Computed values

| Formula | Space group | System | Theory | Cell volume per atom [A^3/atom] | lab value |
|---|---|---|---|---|---|
| GaAl2NP2 | P3m1 | -2.25% biaxial strain in the (0001) plane | DFT-PBEsol | 16.3 | - |
| cubic ZrN | - | - | DFT-r2SCAN | 12.1 | volume = 11.99 Å³/atom (diffraction) |
| Mo3ZrN4 | P-6m2, No. 187 | - | DFT-r2SCAN | 10.5 | - |
| zinc blende CdTe | - | - | r²SCAN+D3(BJ) | 34.7 | volume = 34.01 Å³/atom (diffraction) |